Computed values

According to r2SCAN, hexagonal MoPd5 in P-62m, no. 189 has a volume of 14.9 Å³ per atom. At the r2SCAN level, monoclinic ordered Ga0.5Al0.5As0.25Sb0.75 in Cm, no. 8 shows a volume of 27.7 Å³ per atom. At the r2SCAN+D3(BJ) level, trigonal ZrCl in P-3m1, no. 164 shows a volume of 22.0 Å³ per atom. As measured, ZrCl (R-3m) has a volume of 22.37 Å³/atom (diffraction). According to SevenNet-0 (machine-learned potential), trigonal Mg6SSe5 in P31m, no. 157 has a volume of 26.3 Å³ per atom. At the SevenNet-0 (machine-learned potential) level, orthorhombic BeSiP2 in Pmn21, no. 31 shows a volume of 16.7 Å³ per atom. According to PET-OMAD-S (machine-learned potential), InAlBi2 in I-42d has a volume of 34.8 Å³ per atom. According to HSE06, orthorhombic Ca2SnTe3 in Immm, no. 71 has a volume of 32.6 Å³ per atom. At the PET-MAD-S 1.6+D3(BJ) (machine-learned potential) level, monoclinic Sn2PbCd2S5 in C2/m, no. 12 shows a volume of 23.0 Å³ per atom. At the r2SCAN level, hexagonal VGe2 in P6222, no. 180 shows a volume of 14.4 Å³ per atom. According to HSE06, monoclinic ordered Hf1.5Zr0.5Pt2GaBi in C2, no. 5 has a volume of 21.0 Å³ per atom. According to r2SCAN, trigonal Pd2Te3 in P-3m1, no. 164 has a volume of 23.6 Å³ per atom. According to PBEsol, ZrTa2WC4 in I-4m2 has a volume of 11.1 Å³ per atom.